Computed values

compound & symmetry & case & method & remark & result & experimental value \\
\hline
ordered Si$_{0.5}$Ge$_{0.5}$ & Pmma, orthorhombic & -0.8% uniaxial strain along [001] & GFN1-xTB (tight binding) & without LO-TO splitting & highest optical phonon frequency at Γ 436 cm-1 & Si0.5Ge0.5 (diamond-type random alloy, Fd-3m): highest zone-centre phonon 490 cm⁻¹ (film, 300 K, Raman scattering) \\
InGa$_{2}$BP$_{4}$ & P3m1, trigonal & P3m1 order with 10% unlike pairs & PET-MAD-S 1.6 (machine-learned potential) & - & E$_{rel}$ (reference: P3m1 ordering, 20% unlike pairs) -0.875 meV per atom & - \\